crystal & space group & case & observed & functional & largest spin moment on one atom [μB] \\
\hline
HgNi$_3$OF$_6$ & Cmc2$_1$ & - & - & PBE+U & 1.840 \\
LiFeVO$_4$ & Cmcm & - & - & PBE+U & 3.740 \\
Na$_3$LiV$_2$O$_6$ & C2/c & - & - & PBE+U & 1.050 \\
RbGe3VO9 & P-6c2 & - & - & r2SCAN & 0.000 \\
V$_{10}$BC$_9$ & P3m1 & - & - & PBE & 0.000 \\
Lu2Ni3Si5 & Ibam & - & - & PBE & 0.000 \\
Hf$_2$Mn$_3$Ni & P6$_3$/mmc & - & - & PBE & 0.000 \\
Na$_4$VFe$_3$O$_8$ & C2/m & - & - & r2SCAN & 4.090 \\
LaBiFe$_2$O$_6$ & R32 & P = 7.5 GPa & - & PBEsol & 2.391 \\
Zr3TiFe8 & R3m & - & - & PBE & 1.900 \\
Cd2VO4 & P4322 & - & - & PBE+U & 1.020 \\
Cr$_6$OsO$_{12}$ & R$\bar{3}$ & - & - & PBE+U & 3.020 \\
SrMnBi$_2$ & P4/nmm & - & SrMnBi2 (I4/mmm): ordered moment = 3.75 μB (single crystal, for Mn, 10 K, single-crystal neutron diffraction) & SCAN & 4.095 \\
BaScFe2O5 & P4/nmm & - & - & PBE+U & 4.140 \\
MnBi$_2$Te$_4$ & - & 2D sheet & - & HSE06 & 4.430 \\
RbCrV$_2$O$_7$ & P2/c & - & - & r2SCAN & 2.830 \\